First-principles data

Task: estimate the r2SCAN result for Zr2V3W4Mo in Cmm2 (+1% uniaxial strain along [010]).
Answer: volume 16 Å^3/atom

Task: estimate the PBE result for SnMg2GeO6 in R3, #146 (-1% strain applied along the [11-20] axis).
Answer: energy relative to the unstrained structure 0.825 meV per atom and uniaxial stress (tension positive) -2.357 GPa

Q: What does PBE give for B2 ZrPd in Pm-3m?
A: The DOS near EF (about ±0.2 eV) is 1.185 states/eV per atom and the avg. Fermi velocity vF is 4.790 10⁵ m/s.

Q: What does PBEsol give for Pt2Mo-type Ni2V (-1% strain applied along the [100] axis)?
A: The calculated bandgap energy is 0.0 eV.

Q: What does PBE give for IrMoSi in F-43m, #216 (remark: doubtful)?
A: The avg. Fermi velocity vF is 3.452 10⁵ m/s.

Q: What does PW91 give for MAX-phase AlTi2N (-2.4% (0001) biaxial strain)?
A: The DOS near EF (about ±0.2 eV) is 0.459 states/eV per atom.

When SnNiTi (F-43m) is measured, the highest zone-centre phonon is 255 cm⁻¹ (Raman spectroscopy).
Task: estimate the SevenNet-0+D3(BJ) (machine-learned potential) result for half-Heusler SnNiTi in F-43m, #216 (remark: without LO-TO splitting).
Answer: highest Γ-point phonon frequency 205 cm⁻¹

Q: What does PBEsol give for AgY2O4 in I4/mmm, #139 (remark: doubtful)?
A: The DOS near EF (about ±0.2 eV) is 0.074 states/eV per atom.